Computed values

We ran DFT-PBE on zirconium tungsten boride (Zr2WB3) [Cmcm, orthorhombic] and found that its average volume per atom is 12.3 Å^3/atom.
When sodium telluride (NaTe) [P42/mnm, tetragonal] is calculated with r²SCAN+rVV10, the average volume per atom is 39.8 Å^3/atom.
When lithium manganese palladium fluoride (LiMnPdF6) [P42nm, tetragonal] is calculated with DFT (r2SCAN), the average volume per atom is 12.1 Å^3/atom.
We ran r²SCAN+U on FeO2 (iron dioxide) [P-31m, trigonal] and found that its average volume per atom is 9.7 Å^3/atom. Measurements on FeO2 (P1) find a volume of 14.21 Å³/atom (diffraction).
When potassium manganese thorium chloride (K3MnThCl9) [R-3, rhombohedral] is calculated with r²SCAN+U+rVV10, the average volume per atom is 28.8 Å^3/atom.
We ran r²SCAN+U on LiCoO2 (lithium cobalt oxide) [I-42d, tetragonal] and found that its average volume per atom is 10.8 Å^3/atom. In experiments on LiCoO2 (R-3m), the volume is 8.04 Å³/atom (298 K, diffraction).
When thallium lutetium indium telluride (Tl2LuInTe4) [I-42m, tetragonal] is calculated with hybrid DFT (HSE06), the average volume per atom is 34.5 Å^3/atom.
When Ba5Ni5Bi intermetallic [P-6m2, hexagonal] is calculated with DFT (r2SCAN), the average volume per atom is 28.4 Å^3/atom.